Computed values

Nb-Fe-Ir compound NbFeIr2 (space group No. 123)
functional: MACE-MPA-0 (machine-learned potential)
remark: without LO-TO splitting
highest optical phonon frequency at Γ: 188 cm-1

hafnium iron silicide Hf2FeSi (space group No. 119)
functional: MACE-MPA-0 (machine-learned potential)
min. optical phonon freq. at Γ (imag. as negative): 72.39 cm-1

TaAsS (space group No. 129)
functional: WC
remark: doubtful: it includes the strain energy of another functional's geometry
E_f: -0.32 eV atom⁻¹

tin selenide Sn5Se6 (space group No. 166)
functional: r²SCAN+rVV10
atomic volume: 26.6 Å³ per atom

Ag4TiGeSe2Te4 (space group No. 8)
functional: r2SCAN
remark: doubtful: the gap is so narrow that the bands may be crossed or inverted
calculated lowest direct band-gap energy E_dir: 0.419 eV

MgPbZn2Se2S2 (space group No. 8)
functional: PET-OMat-S+D3(BJ) (machine-learned potential)
bulk modulus B: 52 GPa

BiVO4 (space group Cmcm)
functional: SCAN
calculated bandgap: 2.31 eV

lead tin cadmium selenide PbSnCd2Se4 (space group No. 160), fixed PbSnZn2Se4 cell
functional: r2SCAN
mean nearest-neighbour (NN) spacing: 2.831 angstrom
mean Cd-site bond distance (CN = 6): 2.785 angstrom

Sr2GeTe4 (space group No. 11), fixed Ba2GeTe4 cell
functional: r2SCAN
mean nearest-neighbour (NN) spacing: 2.827 angstrom
mean Sr-site bond distance (CN = 6): 3.525 angstrom

Co-Zn compound Co3Zn (space group No. 44)
functional: MACE-MPA-0 (machine-learned potential)
atomic volume: 11.6 Å³ per atom

VCo2Si (space group Fm-3m)
functional: PBEsol
D(E) averaged from about 0.2 eV below to about 0.2 eV above EF: 1.153 states/eV per atom
⟨vF⟩: 1.816 10⁵ m/s
spin polarisation of the electronic states near the Fermi level: 14.64 %
Hill shear modulus: 76.01 GPa
polycrystalline Young's modulus (Hill): 206.1 GPa
C11: 277.6 GPa

Pd-Ga compound PdGa6 (space group No. 123)
functional: PBEsol
E_f: -0.14 eV atom⁻¹

vacancy-ordered double perovskite Rb2SnCl6
functional: r2SCAN
atomic volume: 29.1 Å³ per atom
measured: volume = 28.94 Å³/atom (diffraction)

scandium carbide Sc4C3 (space group No. 220), ε_biax = +0.5% in the (001) plane
functional: PBEsol
strain energy: 0.473 meV atom⁻¹
average in-plane stress (σxx + σyy)/2 (tensile > 0): 1.293 GPa

BaFeS2O8 (space group No. 164)
functional: vdW-DF
highest spin magnetic moment among all atomic sites: 3.618 μB

epsilon-TeI4, ε_biax = +1.2% in the (001) plane
functional: HSE06+D3
strain energy: 0.154 meV atom⁻¹
average in-plane stress (σxx + σyy)/2 (tensile > 0): 0.093 GPa

C3H5Br5NNb (space group Pna21), on the lattice of C3H5Cl5NNb
functional: rVV10
min. optical phonon freq. at Γ (imag. as negative): 19.31 cm-1

IrAuS4 (space group P2/m), +1.5% biaxial strain in the (001) plane
functional: PBEsol
atomic volume: 18.7 Å³ per atom

CaSnSb2O8 (space group No. 65)
functional: QSGW
calculated lowest direct band-gap energy E_dir: 3.840 eV

NiAu2Cu5 (space group Pmmm), on the lattice of NiZn2Cu5
functional: r2SCAN
D(E) averaged from about 0.2 eV below to about 0.2 eV above EF: 0.356 states/eV per atom

silver uranium fluoride Ag2UF8 (space group No. 139)
functional: PBEsol+U+SOC
remark: doubtful
hole conductivity effective mass (directional harmonic mean): 8.560 m0

Zr4NbC3N2 (space group R-3m)
functional: r2SCAN
a: 3.267 angstrom
lattice parameter c: 39.94 angstrom
mass density: 7.043 g/cm^3
mean nearest-neighbour (NN) spacing: 2.300 angstrom

magnesium nickel oxide Mg5Ni3O8 (space group No. 166), parallel magnetic moments
functional: r2SCAN
highest spin magnetic moment among all atomic sites: 1.675 μB

CoB2O4 (space group C2/c), spins up-up-down-down
functional: r2SCAN
net magnetization: 0.00 μB/atom